Formula & Symmetry & System & measured & Method & Remark & Result \\
\hline
rhombohedral Br1 Sb1 Zn2 & R3m, No. 160 & - & - & PBE+D3(BJ) & - & density of states within about 0.2 eV of the Fermi level 0.142 states/eV per atom \\
GeInSbTe4 & R3m & on the lattice of GeBiSbTe4 & - & r2SCAN & doubtful & density of states within about 0.2 eV of the Fermi level 0.587 states/eV per atom \\
fcc Cu & - & - & C11 168 GPa (single crystal, 300 K), C12 122 GPa (cubic, 298 K) & AM05 & - & density of states within about 0.2 eV of the Fermi level 0.287 states/eV per atom; mean Fermi velocity 11.28 10⁵ m/s; elastic constant C11 216.9 GPa; elastic constant C12 152.8 GPa \\
SnPt2Se6 & P-3m1 & +3% biaxial strain in the (0001) plane, other dimensions held & - & LDA & - & density of states within about 0.2 eV of the Fermi level 0.154 states/eV per atom \\
HfRuSi & F-43m & - & - & r2SCAN & - & density of states within about 0.2 eV of the Fermi level 1.185 states/eV per atom; mean Fermi velocity 3.326 10⁵ m/s \\
hexagonal Fe1 Ge1 Mn1 & P6$_{3}$/mmc, No. 194 & (0001)-plane biaxial strain: -1% & - & LAK & - & density of states within about 0.2 eV of the Fermi level 0.990 states/eV per atom; spin polarisation near the Fermi level -67.31 %; largest spin moment on one atom 3.277 μB \\
monoclinic Mo2 Nb1 W1 & P2/m, No. 10 & - & - & LDA & - & density of states within about 0.2 eV of the Fermi level 0.458 states/eV per atom; mean Fermi velocity 7.385 10⁵ m/s \\
hexagonal Mo1 Re1 S4 & P-6m2, No. 187 & at p = 2 GPa & - & PBE+D3(BJ) & - & density of states within about 0.2 eV of the Fermi level 0.514 states/eV per atom \\
cubic Ba2 O6 Re1 W1 & Fm-3m, No. 225 & - & - & SCAN & - & density of states within about 0.2 eV of the Fermi level 0.349 states/eV per atom \\
CuGaO2 & Cmc21 & +4.5% biaxial strain in the (010) plane & - & LDA+U & - & density of states within about 0.2 eV of the Fermi level 0.300 states/eV per atom \\
orthorhombic Ta1 W2 & Fmmm, No. 69 & uniaxially strained by +1.2% along [001] & - & SCAN & - & density of states within about 0.2 eV of the Fermi level 0.423 states/eV per atom; mean Fermi velocity 8.316 10⁵ m/s \\
orthorhombic Co1 Ni1 Si2 & Pmn2$_{1}$, No. 31 & - & - & r2SCAN+rVV10 & - & density of states within about 0.2 eV of the Fermi level 0.301 states/eV per atom \\
NaCl-type HfB & - & - & - & r2SCAN & - & density of states within about 0.2 eV of the Fermi level 0.523 states/eV per atom; mean Fermi velocity 7.232 10⁵ m/s; shear modulus (Hill average) 93.36 GPa; Young's modulus (Hill average) 238.6 GPa; elastic constant C11 408.8 GPa; elastic constant C12 64.28 GPa \\
gray tin (Sn) & - & (001)-plane biaxial strain: +1% & - & PBE & - & density of states within about 0.2 eV of the Fermi level 0.093 states/eV per atom; energy relative to the unstrained cell 1.042 meV/atom; mean in-plane stress, positive in tension 0.512 GPa \\
RuIr3Ni2Si3 & P3m1 & - & - & PBEsol & - & density of states within about 0.2 eV of the Fermi level 0.677 states/eV per atom \\
monoclinic Ag1 Cu2 Ge1 & Pm, No. 6 & -4.5% uniaxial deformation along [010], cell otherwise fixed & - & r2SCAN & - & density of states within about 0.2 eV of the Fermi level 0.247 states/eV per atom; uniaxial stress, positive in tension -9.383 GPa \\
NiPt & P-6m2 & +3.6% uniaxial strain along [0001], other dimensions held & unstrained Ni0.5Pt0.5 (alloy, Fm-3m): ordered moment 0.28 μB (for Ni, magnetic diffuse neutron scattering) & vdW-DF-C09 & - & density of states within about 0.2 eV of the Fermi level 1.870 states/eV per atom; mean Fermi velocity 2.415 10⁵ m/s; spin polarisation near the Fermi level -76.75 %; largest spin moment on one atom 0.811 μB; uniaxial stress, positive in tension 11.40 GPa \\
hexagonal Sc1 Ti6 W1 & P-6m2, No. 187 & - & - & LDA & - & density of states within about 0.2 eV of the Fermi level 1.299 states/eV per atom \\
hexagonal Co1 Cu1 In2 & P-6m2, No. 187 & - & - & PW91 & - & density of states within about 0.2 eV of the Fermi level 0.709 states/eV per atom \\
tetragonal C1 Hf2 N2 Ti1 & I4mm, No. 107 & (001)-plane biaxial strain: +1% & - & LDA (VWN) & - & density of states within about 0.2 eV of the Fermi level 0.333 states/eV per atom \\
1T'-TaTe2 & C2/m & - & - & LDA+SOC & - & density of states within about 0.2 eV of the Fermi level 0.399 states/eV per atom \\
tetragonal Al2 Cu1 Ni1 & P4/mmm, No. 123 & (110) biaxial strain, ε$_{∥}$ = -4.5%, ε$_{⊥}$ = 0 & - & PBE+D2 & - & density of states within about 0.2 eV of the Fermi level 0.224 states/eV per atom; mean Fermi velocity 9.204 10⁵ m/s \\
trigonal As1 B1 In1 P1 & P3m1, No. 156 & - & - & PBE & - & density of states within about 0.2 eV of the Fermi level 0.060 states/eV per atom \\
tetragonal Co6 Nb1 Ta1 & P4/mmm, No. 123 & uniaxially strained by +2% along [100] & - & PBE & - & density of states within about 0.2 eV of the Fermi level 0.948 states/eV per atom \\
rhombohedral Fe1 Ni1 & R-3m, No. 166 & uniaxially strained by -2% along [11-20] & unstrained Fe0.5Ni0.5 (alloy, Fm-3m): ordered moment 2.54 μB (single crystal, for Fe, 300 K, disordered, neutron scattering) & PBEsol & - & density of states within about 0.2 eV of the Fermi level 0.931 states/eV per atom; mean Fermi velocity 3.404 10⁵ m/s; spin polarisation near the Fermi level -40.57 %; largest spin moment on one atom 2.345 μB; energy relative to the unstrained cell 3.314 meV/atom; uniaxial stress, positive in tension -5.001 GPa \\
LuYNi4Si4 & C2/m & +0.75% biaxial strain in the (001) plane & - & PBEsol & - & density of states within about 0.2 eV of the Fermi level 0.614 states/eV per atom; energy relative to the unstrained cell 1.420 meV/atom; mean in-plane stress, positive in tension 2.138 GPa \\
Sc4PtZn & C2/m & - & - & LDA & - & density of states within about 0.2 eV of the Fermi level 1.454 states/eV per atom \\
hexagonal Mo1 N2 V1 & P-6m2, No. 187 & - & - & r2SCAN & - & density of states within about 0.2 eV of the Fermi level 0.480 states/eV per atom; mean Fermi velocity 4.204 10⁵ m/s \\
hexagonal Mo1 Se4 Ta1 & P-6m2, No. 187 & uniaxially strained by -0.8% along [11-20] & - & r2SCAN+rVV10 & - & density of states within about 0.2 eV of the Fermi level 0.406 states/eV per atom \\
trigonal Mo2 W1 & P-3m1, No. 164 & - & - & PBEsol & - & density of states within about 0.2 eV of the Fermi level 0.810 states/eV per atom \\
tetragonal Nb1 O6 Pb1 Sr2 & P4/mmm, No. 123 & - & - & vdW-DF-C09 & - & density of states within about 0.2 eV of the Fermi level 0.085 states/eV per atom \\
trigonal Al2 Au3 Cu2 Sn2 & P3m1, No. 156 & - & - & r2SCAN & - & density of states within about 0.2 eV of the Fermi level 0.298 states/eV per atom \\